DFT results

Compound; Space group; Case; lab value; Functional; Remark; Result
In4GaNAs4; I4mm; -; -; PBE; -; volume 21 A^3/atom
Ga2YB3N6; P3m1, no. 156; -; -; PET-MAD-S 1.6 (machine-learned potential); without LO-TO splitting; ω_max(Γ) 1181 cm⁻¹
AgBiO2; P4mm; -; -; PBE; doubtful: it includes the strain energy of another functional's geometry; enthalpy of formation -0.5 eV atom⁻¹
In2GaPAs2; P3m1, no. 156; uniaxial strain ε = +2% along [0001]; -; PBE; -; volume 27 A^3/atom
Sr2RuTaO6; P4/mmm, no. 123; -; -; PBEsol; -; "DOS within ~0.2 eV of E_F 0.278 states/eV per atom; spin polarization around the Fermi energy -31.38 %; largest on-site spin moment 0.754 μ_B"
MgZnO2; P3m1, no. 156; uniaxial strain ε = +1.5% along [11-20]; Mg0.5Zn0.5O (alloy): band gap 4.5 eV (film); PBE; -; calculated energy gap 1.8 eV
VNb5N6; P-6m2, no. 187; -; -; r2SCAN; -; calculated energy gap 0.0 eV
TiMoSi4; F222, no. 22; -; -; PBEsol; -; volume 14 A^3/atom
Li2TeO3; C2/c; -; -; HSE06@PBE; -; calculated lowest direct band-gap energy E_dir 4.871 eV
Pb5Zr3Ti2O15 (PZT 60/40); R3m, no. 160; (0001) plane strained biaxially by +2.4%, remaining dimensions unchanged; -; MACE-MPA-0 (machine-learned potential); -; "strain energy per atom 14.49 meV per atom; direction-averaged in-plane stress σ_ip (positive for tension) 6.309 GPa"
Nb5Pt3Si8; Pm, no. 6; -; -; rev-vdW-DF2; -; DOS within ~0.4 eV of E_F 0.462 states/eV per atom
hexagonal diamond silicon; P63/mmc, no. 194; (0001) plane strained biaxially by -2.25%, remaining dimensions unchanged; unstrained Si (4-layer polytype, P63/mmc): band gap 1.2 eV (optical transmission); GW (G0W0 from LDA); -; calculated energy gap 1.0 eV
TiTaAl4; Imma, no. 74; +2.4% equibiaxial strain in (100); -; PBE; -; DOS within ~0.4 eV of E_F 0.492 states/eV per atom
Ta2Nb3N5; P-6m2, no. 187; -; -; PBEsol; -; volume 11 A^3/atom
AgNbO3 (silver niobate); R-3, no. 148; in the unit cell of NaNbO3; unstrained AgNbO3 (Pbcm): band gap 2.8 eV (polycrystal, UV-vis absorption); PBEsol; -; calculated lowest direct band-gap energy E_dir 2.319 eV
Ba2SrTi3O9; Cmmm, no. 65; -; -; vdW-DF-C09; doubtful: it includes the strain energy of another functional's geometry; enthalpy of formation -3.6 eV atom⁻¹
W4MnFeB4; P4/m; -; -; SevenNet-l3i5 (machine-learned potential); -; bulk elastic modulus 314 GPa
GaGe2SbTe5; P3m1, no. 156; -; -; rVV10; -; DOS within ~0.2 eV of E_F 0.293 states/eV per atom
Ba2GeMoO6; P4/mmm, no. 123; -; -; r2SCAN; -; "DOS within ~0.2 eV of E_F 0.181 states/eV per atom; spin polarization around the Fermi energy 55.15 %; largest on-site spin moment 0.673 μ_B"
VGa3; Pm-3n, no. 223; 15 GPa; -; PBE; not the ground state; calculated energy gap 0.0 eV
wurtzite silicon carbide; -; initial structure: wurtzite; SiC (cubic, F-43m): bulk modulus 210 GPa (polycrystal, 293 K); PBEsol; -; bulk elastic modulus 224 GPa
YSc2GaN4; P2/m, no. 10; -; -; PBEsol; -; calculated lowest direct band-gap energy E_dir 0.401 eV
GeSnF2I2; -; isolated sheet; -; HSE06; doubtful; valence band maximum below the vacuum level 6.2 eV
omega-phase titanium; -; 3 GPa; Ti (P63/mmc) at ambient pressure: band gap 0 eV (a metal, no gap); PBEsol; -; calculated energy gap 0.0 eV
Cd3ZnTe4; P-43m, no. 215; -; -; PET-OMat-S (machine-learned potential); -; volume 35 A^3/atom
CrI2; P21; -2% uniaxial strain along [100]; unstrained CrI2 (Cmc21): ordered moment 2.95 μB (for Cr, 8 K, time-of-flight neutron powder diffraction); LDA; -; largest on-site spin moment 3.872 μ_B
AuCoSn8; C222, no. 21; -; -; PBEsol; -; enthalpy of formation -0.1 eV atom⁻¹
CuPt-ordered InGaSb2; R3m, no. 160; uniaxial strain ε = +2.4% along [0001]; -; SevenNet-0 (machine-learned potential); -; "strain energy per atom 2.374 meV per atom; stress along the uniaxial loading direction (positive for tension) 0.945 GPa"
Pb4SnSe5; R-3m, no. 166; +0.5% equibiaxial strain in (0001); -; LDA; doubtful: so small a gap may close between the k-points; calculated energy gap 0.0 eV
SnSi2; P3m1, no. 156; -; -; HSEsol; -; calculated lowest direct band-gap energy E_dir 0.623 eV
HfZr2O6; Immm, no. 71; 3 GPa; -; PBEsol; -; electron effective mass m* 0.78 m_0
FeCoNi2; Pmm2, no. 25; -; -; SevenNet-0 (machine-learned potential); without LO-TO splitting; ω_max(Γ) 264 cm⁻¹